Simulation summary

rev-vdW-DF2 predicts that NbW2 (Fmmm) has a near-Fermi-level density of states (DOS, window half-width ≈ 0.2 eV) of 0.453 states/eV per atom and a mean magnitude of the group velocity on the Fermi surface of 8.164 10⁵ m/s. PBE+D3 gives Cd5Hg3Te8 (Cm) an E_form of -0.3 eV/atom. GGA-PBE predicts that RuZrTiN3 (P3m1) (remark: doubtful: it includes the strain energy of another functional's geometry) has an E_form of -1.1 eV/atom. GGA-PBEsol predicts that double perovskite barium nickel tungstate has an E_form of -2.4 eV/atom. vdW-DF-cx gives platinum diselenide (P-3m1) (at the lattice parameters of PtS2) (remark: doubtful) a mean magnitude of the group velocity on the Fermi surface of 5.132 10⁵ m/s. MACE-MPA-0 (machine-learned potential) predicts that chromium(III) telluride (R-3) ((11-20) in-plane biaxial strain of -1%) has a volume per atom of 25 Å³/atom. In the lab, unstrained Cr2Te3 (P-31c) shows a volume of 24.27 Å³/atom (diffraction). EAM (force field) predicts that TaWCo6 (P-6m2) (+2.4% uniaxial deformation along [11-20], cell otherwise fixed) has an E_strain of 1.089 meV/atom and a σ (uniaxial, tension positive) of 1.847 GPa. GGA-PBE predicts that Co3Ir (Pmm2) has a ρ of 12.82 g cm⁻³, an average distance from each atom to its closest neighbor of 2.528 angstrom, a unit cell dimension a of 2.610 angstrom, a b of 4.130 angstrom, a lattice parameter c of 4.432 angstrom and a mean distance d_avg of the 12 nearest atoms from the Co site of 2.564 angstrom. r²SCAN predicts that HfZrNi2Si4 (Pm) ((001) in-plane biaxial strain of +3%) has a near-Fermi-level density of states (DOS, window half-width ≈ 0.2 eV) of 0.319 states/eV per atom. PET-OMat-S (machine-learned potential) gives B2 TiRu a bulk modulus of 206 GPa. SevenNet-l3i5 (machine-learned potential) gives CuScHfTiO6 (R3) a bulk modulus of 139 GPa. GGA-PBE gives NbHfC2 (R-3m) a ρ of 10.34 g cm⁻³, an average distance from each atom to its closest neighbor of 2.268 angstrom, a unit cell dimension a of 3.221 angstrom, a lattice parameter c of 15.84 angstrom and a mean distance d_avg of the 6 nearest atoms from the Hf site of 2.307 angstrom. r²SCAN gives LiLaV2O7 (I-4m2) (at the lattice parameters of LiLaNb2O7) a me* of 0.51 m_e. PW91 predicts that GaBP2 (P3m1) has a minimum optical phonon frequency ω_min at the Γ point (imaginary modes negative) of 116.9 cm^-1. LDA predicts that Ti2SSe3 (P3m1) (on the lattice of Mo2SSe3) has a near-Fermi-level density of states (DOS, window half-width ≈ 0.2 eV) of 0.421 states/eV per atom. GGA-PBE gives AlGaN2 (R-3m) a volume per atom of 9 Å³/atom. MACE-MPA-0 (machine-learned potential) predicts that RuCoSi2 (P4/mmm) (at 6 gigapascals) has a volume per atom of 11 Å³/atom. PET-OMAD-S (machine-learned potential) predicts that wurtzite InSb (P63mc) (+1% biaxial strain in the (0001) plane) has an E_strain of 1.844 meV/atom and a direction-averaged in-plane stress σip (positive for tension) of 0.845 GPa. GGA-PBE gives TiTaAl2 (P4/mmm) a near-Fermi-level density of states (DOS, window half-width ≈ 0.2 eV) of 0.624 states/eV per atom and a mean magnitude of the group velocity on the Fermi surface of 4.729 10⁵ m/s. HSE gives an ultrathin sheet of MoSeTe a theoretical direct band gap of 1.852 eV. PET-OMAD-S (machine-learned potential) predicts that Ru5Rh (Pmm2) (+4.5% [100] uniaxial strain) has a volume per atom of 14 Å³/atom. WC predicts that HfZrNbN3 (Imm2) has a near-Fermi-level density of states (DOS, window half-width ≈ 0.2 eV) of 0.333 states/eV per atom. GGA-PBE predicts that a sheet of ZrSnS4 has a theoretical direct band gap of 0.929 eV. GGA-PBE predicts that Fe2PtNiB2 (Fmm2) has a volume per atom of 10 Å³/atom.